Calculated properties

In the lab, Sc2O3 (cubic, Ia-3) shows a band gap of 6.0 eV. At the HSE06 level, B-type Sc2O3 shows a computed bandgap of 5.23 eV.
At the DD-r²SCANH level, Be2(CO3)F2 [Pba2] shows a computed bandgap of 11.93 eV.
At the HSE06 level, TlBiHgTe3 [Cmcm] shows a computed bandgap of 1.01 eV.
According to r²SCAN, Nb2GaN [P6_3/mmc] has a computed bandgap of 0.00 eV.
According to HSE06, La(CN2)F [Cmcm] has a computed bandgap of 3.95 eV.
According to GGA-PBE, Nb2Os4Si3 [Ima2] has a computed bandgap of 0.00 eV.
According to GGA-PBE, CuMgTe2 [I-42d] has a computed bandgap of 0.00 eV.
At the GW (G₀W₀@HSE06) level, TaOCl2 [P6/mmm] (start: HSE06) shows a computed bandgap of 2.48 eV.
At the HSE06 level, AgBiO2 [C2/c] shows a computed bandgap of 2.01 eV.
At the HSE06 level, NiPtSi2S2 [P2_1] shows a computed bandgap of 1.18 eV.
At the HSEsol level, LiSiP [Imm2] shows a computed bandgap of 0.66 eV.
According to HSE06, SrAl2Se4 [I-4] has a computed bandgap of 3.95 eV.
According to r²SCAN+U, Li5Fe3Ga2O10 [Pm] has a computed bandgap of 3.64 eV.
When BiOF (P4/nmm) is measured, the band gap is 3.4 eV. At the HSE06 level, BiOF [Pbcm] shows a computed bandgap of 4.36 eV.
At the GGA-PBE level, LaPt2AlSi [I4mm] shows a computed bandgap of 0.00 eV.
In the lab, FeTe2 (Pnnm) shows a band gap of 0.92 eV (thermal gap). According to HSE06, FeTe2 [Pa-3] has a computed bandgap of 0.00 eV.
Experiment gives ZnGa2GeN4 (alloy, P63mc) a band gap of 3.02 eV. At the HSE06 level, ZnGa2GeN4 [I-4] shows a computed bandgap of 2.91 eV.
According to r²SCAN+U, GaCr(HF2)F5 [Pc] has a computed bandgap of 3.50 eV.
At the HSE06 level, KCuPtCl6 [R3] shows a computed bandgap of 1.29 eV.
According to DD-r²SCANH, Be3Sc2F12 [P213] has a computed bandgap of 14.52 eV.
According to r²SCAN+rVV10, CaPb6Ti7O21 [P4mm] has a computed bandgap of 1.85 eV.
At the HSE06 level, Mo2O5 [P-1] shows a computed bandgap of 1.66 eV.
According to r²SCAN, YbTa2O6 [P-31m] has a computed bandgap of 0.25 eV.
In experiments on Ga2S3 (Cc), the band gap is 3.4 eV. At the r²SCAN level, Ga2S3 [Cmc2_1] shows a computed bandgap of 2.15 eV.